compound; space group; system; theory; remark; result; experiment
LuZnAl; P-6m2; -; r²SCAN; -; atomic volume 19.2 Å^3/atom; -
PbSb(BF4)F6; P1, no. 1; -; r2SCAN+rVV10; -; formation enthalpy -2.73 eV atom⁻¹; -
CoB; Pnma; -; r²SCAN; -; "ρ 7.67 g/cc; E_compound − E_competing phases -134 meV atom⁻¹; E_coh per atom 5.75 eV atom⁻¹; DOS at E_F 0.11 per eV per atom"; density = 7.25 g/cm³ (orthorhombic)
Sr3Ge2O7; I4/mmm, no. 139; -; PBE; -; K_0 130 GPa; -
orthorhombic YAlO3; -; -; diffusion Monte Carlo on cohesion (with LDA's fixed nodes, against r2SCAN); -; DMC correction to the cohesive energy 0.06 eV atom⁻¹; -
SrPb2P2; P6_3/mmc, no. 194; -; r2SCAN+rVV10; -; formation enthalpy -0.59 eV atom⁻¹; -
Li3AgMn2S4; I-4; -; BEEF-vdW; -; atomic volume 19.2 Å^3/atom; -
ScVNiB6; Pmma; -; r²SCAN; -; magnetic moment 0.00 μ_B/atom; -
Sr2CoN2; I4/mmm, no. 139; -; PBE; -; "maximum on-site magnetic moment 1.24 μ_B; volume magnetization μ_0M 0.21 T; abs(P(E_F)) 12 %; energy gain of the FM state over the most stable alternative spin configuration 8 meV per magnetic atom"; -
GdVC2; P6_3/mmc, no. 194; -; r²SCAN; -; "ρ 7.80 g/cc; E_coh per atom 6.45 eV atom⁻¹; DOS at E_F 0.32 per eV per atom"; -
ordered LiLaSb1.5As0.5; P4mm, no. 99; -; r²SCAN; -; magnetic moment 0.00 μ_B/atom; -
Li5Ni2N3; C2/m, no. 12; -; r²SCAN; -; magnetic moment 0.00 μ_B/atom; -
LaAl3Ge3; P6_3/mmc, no. 194; -; r²SCAN; -; "ρ 4.50 g/cc; E_compound − E_competing phases 41 meV atom⁻¹; E_coh per atom 4.12 eV atom⁻¹; DOS at E_F 0.09 per eV per atom"; -
Sc3Pt3BeSi2; P-62m; -; r²SCAN; -; calculated E_gap 0.00 eV; -
PrGa2; P6/mmm, no. 191; non-spin-polarized; PBE; -; atomic volume 23.2 Å^3/atom; PrGa2 (P6/mmm): volume = 22.66 Å³/atom (diffraction)
K4Li2Sm3H10; I4/mmm, no. 139; -; PBE; -; "ρ 2.75 g/cc; DOS at E_F 0.18 per eV per atom"; -
BaAlGeH; Cc, no. 9; -; HSE06; -; formation enthalpy -0.53 eV atom⁻¹; -
HoAl3; Pm-3m, no. 221; -; PBE; 4f moments left out; magnetic moment 0.00 μ_B/atom; -
BeMnF3; Pm-3m, no. 221; -; r2SCAN+U; -; formation enthalpy -2.22 eV atom⁻¹; -
MnRuO4; I4_1md, no. 109; element: Mn; PBEsol+U+V; -; "mean linear-response U 7.83 eV; mean extended Hubbard parameter V for metal–ligand pairs (linear response) 1.42 eV; PBEsol+U+V d-orbital weight at the VBM 24 %"; -
kaolinite Al2Si2O5(OH)4; -; -; HSE06; -; calculated smallest direct gap 7.17 eV; -
Co3Al3Si4; Im-3m, no. 229; -; r²SCAN; -; magnetic moment 0.00 μ_B/atom; -
BaBe3O4; P-62c, no. 190; -; r²SCAN; -; "elastic shear modulus 82 GPa; modulus of elasticity in tension 207 GPa"; -
Li2MnN2; Ibam, no. 72; -; r²SCAN; -; "ρ 3.21 g/cc; E_compound − E_competing phases -10 meV atom⁻¹"; -
ordered Hf0.5Zr0.5O; P-6, no. 174; -; r²SCAN; -; formation enthalpy -2.85 eV atom⁻¹; -
TaFeCoSi; F-43m, no. 216; double counting: fixed, kelvin: 600; PBEsol+DMFT at 600 K with a fixed double counting, paramagnetic; -; "calculated paramagnetic-phase band gap from dynamical mean-field theory 0.0 eV; DMFT mass renormalization 2.2; DMFT Sommerfeld coefficient C_el/T per formula unit 28.6 mJ/(mol K²); largest long-time local moment (z component, paramagnetic DMFT) 0.7 μ_B; largest unscreened (instantaneous) local moment along one axis within DMFT 1.77 μ_B"; -
FeAu(CO3)2; P-1, no. 2; -; r²SCAN; -; "ρ 5.26 g/cc; E_coh per atom 5.19 eV atom⁻¹"; -
AuTeCl; P-3, no. 147; -; r2SCAN+D4; -; atomic volume 29.5 Å^3/atom; -
Mn2CoNi; Imm2, no. 44; -; r²SCAN; -; magnetic moment 0.00 μ_B/atom; -
Ti3Cr3SiP2; P-62m, no. 189; -; r²SCAN; -; atomic volume 13.7 Å^3/atom; -
La3Pt4; I-43d, no. 220; -; PBE; -; formation enthalpy -1.07 eV atom⁻¹; -
LaFe2Ni3; P6/mmm, no. 191; -; r²SCAN; -; "maximum on-site magnetic moment 2.97 μ_B; volume magnetization μ_0M 0.93 T; abs(P(E_F)) 16 %; energy gain of the FM state over the most stable alternative spin configuration 60 meV per magnetic atom"; -